Calculated properties

Q: What does r2SCAN give for the (010) face of ZrHfO4 (P21/c) (9.8 Å film)?
A: The ionization potential (IP) is 8.00 eV.

Task: estimate the B3LYP result for neutral Vac(Ga) (next to 4 As) in GaIn2PAs2 (P1) (24-atom cell) (remark: doubtful: the step to a band edge, which was taken from another method's bands, may not hold here).
Answer: theoretical HOMO-LUMO gap 0.000 eV

Q: What does HSE06 give for GaIn2As3 (P3m1)?
A: The theoretical E_g (direct) is 0.182 eV.

Task: estimate the PBEsol result for tetragonal SrZrO3 (I4/mcm).
Answer: average high-frequency dielectric constant 4.678, long-wavelength index of refraction (isotropic average) 2.163 and extraordinary minus ordinary refractive index 0.034

Q: What does MACE-MPA-0 (machine-learned potential) give for the (100) face of Cu2Co (C2/m) (12.2 Å film)?
A: The surface energy is 1.77 J m-2.

Q: What does PBE0 give for Nb2LiNaO6 (R3)?
A: The theoretical E_gap is 5.42 eV.

Q: What does LDA give for the (11-20) surface of wurtzite AlP (P63mc) (7.7 Å film)?
A: The electron affinity χ is 4.00 eV.

Q: What does PET-OMat-S (machine-learned potential) give for Hg3Cd3S2Se4 (P3m1)?
A: The E_f is -0.40 eV per atom.

Q: What does PBE0@PBE give for a 2D sheet of Sn5GeSi6P12?
A: The theoretical E_gap is 2.73 eV.

In experiments on In0.75Ga0.25P (P63mc), the band gap is 1.6 eV (nanostructure, 10 K, photoluminescence assigned to band-to-band emission).
Task: estimate the PBEsol result for the (11-20) surface of In3GaP4 (R3m) (6.1 Å film).
Answer: theoretical E_gap 0.52 eV

Q: What does PBE give for the (010) face of SnHfO4 (Cmmm) (6.9 Å film)?
A: The average distance from each atom to its closest neighbor is 2.013 angstrom, the extent of the slab's atomic coordinates along the surface normal is 6.473 angstrom and the minimum distance between any two atoms is 1.955 angstrom.

Q: What does revPBE give for Hg4SeS3 (P-43m)?
A: The highest Gamma-point phonon wavenumber of the calculated cell is 247.9 cm-1 and the HgS–HgSe mixing energy (F-43m endmembers as reference) is 3.916 meV/atom.

Q: What does r2SCAN give for Ag substituting for Zn (site 5 of 5) in Mg2Zn5O7 (R3m) (1 in 15) (remark: doubtful: the moment doesn't fit the electron count, so bands are partly filled on this k-mesh)?
A: The total spin moment m_s of the cell is 0.754 Bohr magnetons and the largest atomic spin magnetic moment is 0.220 Bohr magnetons.

Task: estimate the PET-OMat-S (machine-learned potential) result for Co2NiAg (P3m1).
Answer: elastic stiffness constant C44 41.15 GPa

Q: What does PBEsol give for the (100) face of Nb3TaN4 (Imm2) (4.4 Å film)?
A: The near-Fermi-level density of states (DOS, window half-width ≈ 0.2 eV) is 0.719 states/eV per atom.

Q: What does PBE+D3(BJ) give for a 2D sheet of In3Te4 (R-3m) (1 layer)?
A: The electron work function is 4.92 eV.

Q: What does r²SCAN+D3(BJ) give for Cl(S) in HfSSe (P21/m) (1 in 8)?
A: The lattice parameter a is 6.116 angstrom, the unit-cell edge length b is 3.673 angstrom, the c-axis length is 6.344 angstrom, the mean dopant–neighbour distance over the 3 closest atoms is 2.680 angstrom and the volumetric strain based on volume per atom is -0.196 %.

Task: estimate the r2SCAN result for VTaC (P3m1).
Answer: near-Fermi-level density of states (DOS, window half-width ≈ 0.2 eV) 0.328 states/eV per atom and average band velocity magnitude at E_F 2.920 10⁵ m/s

Q: What does r2SCAN give for neutral As(Al) in AlIn2As3 (I-4m2) (30-atom cell)?
A: The mean radial shift ⟨Δr⟩ of the defect's first neighbours (negative if inward) is 0.136 angstrom and the displacement d_max of the most displaced host atom is 0.137 angstrom.

Task: estimate the r2SCAN result for Ir3Ge7-type Mo3Sb7.
Answer: near-Fermi-level density of states (DOS, window half-width ≈ 0.4 eV) 0.816 states/eV per atom

Task: estimate the PBEsol result for Mg(Zn) in Zn4SeS3 (P-43m) (1 in 16).
Answer: theoretical max. energy gap near E_F 1.841 eV and theoretical HOMO-LUMO gap 1.841 eV

Q: What does PBEsol give for the (11-20) face of InBP2 (R3m) (5.4 Å film)?
A: The theoretical E_gap is 0.19 eV.

Q: What does PBEsol give for neutral Vac(P) (site 3 of 3) in Ga8P3As3Sb2 (Pm) (32-atom cell)?
A: The theoretical HOMO-LUMO gap is 0.000 eV.

Task: estimate the HSE06@PBE result for a sheet of W2SSe3 (C2/m) (1 layer).
Answer: theoretical E_gap 2.17 eV